Simulation summary

Task: estimate the vdW-DF3-opt1 result for bismuth sulfobromide [P3m1] (remark: without LO-TO splitting).
Answer: top zone-centre optical mode 254 cm^-1
Experimentally, BiSBr (Pnma) has a highest zone-centre phonon of 287 cm⁻¹ (at room temperature, by Raman spectroscopy, on crystals).

Q: What does DFT-PBEsol give for Zn3HgMg2Se6 [P3m1] (remark: without LO-TO splitting)?
A: The top zone-centre optical mode is 322 cm^-1.

Task: estimate the DFT-PBEsol result for Zn3MgSe4 [P-43m] (cell parameters taken from MgZn3S4) (remark: without LO-TO splitting).
Answer: top zone-centre optical mode 376 cm^-1

Task: estimate the CHGNet 0.3.0 (machine-learned potential) result for VNbB8 [C2/m] (remark: without LO-TO splitting).
Answer: top zone-centre optical mode 880 cm^-1

Task: estimate the DFT (r2SCAN) result for PdSbAs [Pmn2_1] ((001) biaxial strain, ε = +1.6%) (remark: without LO-TO splitting).
Answer: top zone-centre optical mode 219 cm^-1

Q: What does vdW-DF3-opt1 give for layered hexagonal MoMgN2 ((10-10) biaxial strain, ε = +3%) (remark: without LO-TO splitting)?
A: The top zone-centre optical mode is 735 cm^-1.

Task: estimate the hybrid DFT (HSE06) result for ZrAl3-type InPd3 [I4/mmm] ((100) biaxial strain, ε = -2%) (remark: without LO-TO splitting).
Answer: top zone-centre optical mode 212 cm^-1

Q: What does MACE-MPA-0 (machine-learned potential) give for ZrY3 [Pm-3m] (remark: without LO-TO splitting)?
A: The top zone-centre optical mode is 132 cm^-1.

Q: What does DFT (r2SCAN) give for Ti5Al [Cmmm] (remark: without LO-TO splitting)?
A: The top zone-centre optical mode is 300 cm^-1.

Q: What does DFT (LDA) give for CaPtSiGe2 [I4mm] (remark: without LO-TO splitting)?
A: The top zone-centre optical mode is 393 cm^-1.

Task: estimate the DFT (r2SCAN) result for Ca2CO4 [Pnma] (cell parameters taken from Ca2SiO4) (remark: without LO-TO splitting).
Answer: top zone-centre optical mode 980 cm^-1

Task: estimate the PET-OMat-S+D3(BJ) (machine-learned potential) result for ZrSHCl [R3m] (-1.2% uniaxial strain along [1-100]) (remark: without LO-TO splitting).
Answer: top zone-centre optical mode 1389 cm^-1

Task: estimate the DFT (r2SCAN) result for antiperovskite InSc3N (uniaxially strained by -1.2% along [110]) (remark: without LO-TO splitting).
Answer: top zone-centre optical mode 489 cm^-1

Task: estimate the hybrid DFT (HSE06) result for Pd3VSe4 [P-43m] (cell parameters taken from VNi3Se4) (remark: without LO-TO splitting).
Answer: top zone-centre optical mode 288 cm^-1

Task: estimate the hybrid DFT (HSE06) result for AuAgPt2 [P2/m] ((001) biaxial strain, ε = +2%) (remark: without LO-TO splitting).
Answer: top zone-centre optical mode 185 cm^-1

Q: What does DFT (r2SCAN) give for lithium cyanide [Pnma] (remark: without LO-TO splitting)?
A: The top zone-centre optical mode is 2174 cm^-1.

Task: estimate the hybrid DFT (HSE06) result for CrB-type scandium monosilicide [Cmcm] (uniaxially strained by -1% along [010]) (remark: without LO-TO splitting).
Answer: top zone-centre optical mode 403 cm^-1

Task: estimate the DFT (r2SCAN) result for Zn4CdMgS6 [P3m1] (remark: without LO-TO splitting).
Answer: top zone-centre optical mode 399 cm^-1

Task: estimate the DFT-PBEsol result for Zn7S2Te5 [R3m] (remark: without LO-TO splitting).
Answer: top zone-centre optical mode 316 cm^-1

Q: What does HSE06+D3(BJ) give for In4SeS3 [Cm] (-1% biaxial strain in the (100) plane) (remark: without LO-TO splitting)?
A: The top zone-centre optical mode is 328 cm^-1.

Task: estimate the r2SCAN+D3(BJ)-ATM result for TiZrSr2O6 [C2/m] ((001) biaxial strain, ε = +0.8%) (remark: without LO-TO splitting).
Answer: top zone-centre optical mode 815 cm^-1

Q: What does GFN1-xTB (tight binding) give for Al2PAs [P3m1] ((0001) biaxial strain, ε = +2.4%) (remark: without LO-TO splitting)?
A: The top zone-centre optical mode is 378 cm^-1.

Q: What does MACE-MPA-0+D3(BJ) (machine-learned potential) give for KCsSe [F-43m] (remark: without LO-TO splitting)?
A: The top zone-centre optical mode is 92 cm^-1.

Task: estimate the SevenNet-l3i5 (machine-learned potential) result for In9Al3Ru4 [P1] (remark: without LO-TO splitting).
Answer: top zone-centre optical mode 341 cm^-1

Task: estimate the DFT-PBEsol result for Sr4CdSnP2As2 [Pm] (remark: without LO-TO splitting).
Answer: top zone-centre optical mode 325 cm^-1

Task: estimate the r2SCAN+D3(BJ) result for downeyite (selenium dioxide) ((001) biaxial strain, ε = -2%) (remark: without LO-TO splitting).
Answer: top zone-centre optical mode 944 cm^-1

Task: estimate the DFT (r2SCAN) result for SrBaS2O6 [R-3] (cell parameters taken from BaSrSe2O6) (remark: without LO-TO splitting).
Answer: top zone-centre optical mode 935 cm^-1

Q: What does DFT (r2SCAN) give for NbRh3 [Pm-3m] (+1.5% biaxial strain in the (110) plane) (remark: without LO-TO splitting)?
A: The top zone-centre optical mode is 222 cm^-1.

Task: estimate the DFT-PBEsol result for Pb5CdS6 [C2/m] (remark: without LO-TO splitting).
Answer: top zone-centre optical mode 243 cm^-1

Task: estimate the DFT-PBEsol result for potassium metagallate [Pna2_1] (cell parameters taken from KAlO2) (remark: without LO-TO splitting).
Answer: top zone-centre optical mode 795 cm^-1

Q: What does PET-OMAD-S (machine-learned potential) give for CrV [Pm-3m] (remark: without LO-TO splitting)?
A: The top zone-centre optical mode is 322 cm^-1.

Q: What does PET-OMAD-S (machine-learned potential) give for BeBaSbH [P3m1] (remark: without LO-TO splitting)?
A: The top zone-centre optical mode is 1465 cm^-1.